Calculated properties

Calculations on Sr2CdZnO2Se2 (space group P3m1) with DFT (PBEsol) yield a hole effective mass (harmonic mean over directions) of 0.413 m0, a Hill-averaged shear modulus G_H of 26.45 GPa, an aggregate Young's modulus Y (VRH) of 69.09 GPa, an elastic stiffness coefficient c11 of 102.7 GPa and an elastic stiffness coefficient c12 of 48.95 GPa.
With DFT (r2SCAN), we obtain for VWB4 (space group Pmmm) a longest W–neighbour distance in the first coordination sphere of 2.362 Å.
With r2SCAN+rVV10, we obtain for HgCl (space group I4/mmm) a hole effective mass (harmonic mean over directions) of 1.209 m0.
Calculations on ordered Sn0.5Ge2.5Pb (space group Pmm2) with DFT (r2SCAN) yield a longest Pb–neighbour distance in the first coordination sphere of 2.864 Å.
Calculations on Cu2Ge2SSe3 (space group I4/mmm) (at 4 GPa) with DFT (r2SCAN) yield a density of states within about 0.2 eV of the Fermi energy of 0.460 states/eV per atom.
Experimentally, Hf3Ge2 (U3Si2 type, P4/mbm) at ambient pressure has a = 7.06, c = 3.72 Å. With DFT (r2SCAN), we obtain for Hf3Ge2 (space group P4/mbm) (at 5 GPa) a unit cell dimension a of 7.055 Å, a lattice constant c of 3.643 Å, a density of 12.47 g/cm3, an avg. NN distance r_NN of 2.671 Å, a smallest first-neighbour distance of germanium of 2.598 Å and a longest Ge–neighbour distance in the first coordination sphere of 2.810 Å.
Calculations on CuFeBr2I2 (space group P1) (-1% biaxial strain in the (001) plane) with hybrid DFT (HSE06) yield a magnetic moment per atom of 0.00 μB per atom.
With v2-sregTM, we obtain for SnHg3S4 (space group P-43m) (+2% biaxial strain in the (001) plane, other dimensions held) (remark: doubtful) a hole effective mass (harmonic mean over directions) of 1.062 m0.
Calculations on Mn5CuGa4 (space group P4/mmm) with GAM yield a magnetic moment per atom of 1.58 μB per atom.
When TiC (Fm-3m) is measured, the formation enthalpy is -185 kJ/mol (NaCl type, 298 K). Calculations on rock-salt TiC (space group Fm-3m) with RPA@r2SCAN yield an enthalpy of formation of -0.90 eV atom⁻¹.
Calculations on RhAu8 (space group I4/mmm) (+3% uniaxial strain along [001]) with PET-OMat-S (machine-learned potential) yield a mean atomic volume of 17.5 Å³/atom.
Calculations on Cu3AsS3Se (space group Aem2) with r2SCAN-L (remark: doubtful: it includes the strain energy of another functional's geometry) yield an enthalpy of formation of -0.24 eV atom⁻¹.
When TiRh (P4/mmm) is measured, the volume is 14.95 Å³/atom (diffraction). With PET-MAD-S 1.6 (machine-learned potential), we obtain for L10 TiRh a mean atomic volume of 14.8 Å³/atom.
When InP (F-43m) is measured, the volume is 25.41 Å³/atom (diffraction). With DFT (LDA), we obtain for rocksalt InP a mean atomic volume of 19.9 Å³/atom.
With MACE-MPA-0 (machine-learned potential), we obtain for Pb5MgSe3Te3 (space group P3m1) (remark: without LO-TO splitting) a highest Γ-point phonon frequency of 206 1/cm.
Calculations on Sc2AgGa2 (space group P4/mbm) with HISS yield a wavenumber of the lowest-lying optical phonon at the Brillouin zone centre (negative if imaginary) of 69.01 1/cm.
With DFT (PBEsol), we obtain for Ba2FeCu3Ga10 (space group Cm) (at 5 GPa) a density of states within about 0.4 eV of the Fermi energy of 0.373 states/eV per atom.
Calculations on SrSnTi2O6 (space group R3) (on the lattice of SrSnHf2O6) with evGW0@r2SCAN yield a calculated smallest direct gap of 3.692 eV.
With rev-vdW-DF2, we obtain for CrFCl2 (space group Immm) (+2% biaxial strain in the (001) plane) (remark: doubtful) an effective mass of electrons of 1.05 m0.
With r2SCAN50, we obtain for ScB2YN4 (space group Pmm2) a calculated band gap E_g of 4.17 eV.
Calculations on Lu2CoCuO6 (space group R-3) (on the lattice of La2CoCuO6) with DFT (r2SCAN) (remark: doubtful) yield a maximum local spin moment of 0.760 μ_B.
Calculations on hieratite (K2SiF6) with DFT (r2SCAN) yield an effective mass of electrons of 0.56 m0.
Calculations on Ni7CuN2 (space group P4/mmm) with DFT (r2SCAN) yield a magnetic moment per atom of 0.31 μB per atom.
Measurements on YGe2 (phase not stated) find a band gap of 0 eV (a metal, no gap). With hybrid DFT (HSE06), we obtain for YGe2 (space group I4/mmm) a calculated band gap E_g of 0.00 eV.